Calculations on C22H17N (C2) with r2SCAN+D3(BJ)-ATM yield a calculated band gap of 2.98 eV. With HSE12, we obtain for As3N5 (C2/c) a calculated band gap of 3.76 eV. Calculations on Mg3MnO4 (#47) (biaxial ε∥ = -0.8%, (010) plane) with DFT (PBEsol) yield a calculated band gap of 1.46 eV. With HSE06+D3(BJ), we obtain for CH3Cl (P21/c) a calculated band gap of 6.88 eV. With SG4, we obtain for Cu6PbWS8 (F-43m) (on the lattice of Cu6PbWSe8) a calculated band gap of 0.00 eV. Calculations on hexagonal cadmium telluride with hybrid DFT (HSE06) yield a calculated band gap of 1.60 eV. In experiments on CdTe (P63mc), the band gap is 1.47 eV (film, UV-Vis absorption). With PBEsol+DMFT, we obtain for Ru2IrO6 (#164) ((0001)-plane biaxial strain: +1.6%, cell clamped out of plane) a calculated band gap of 0.00 eV. Calculations on Fe2NiZnC (P4/mmm) (on the lattice of Fe2NiZnN) with WC yield a calculated band gap of 0.00 eV.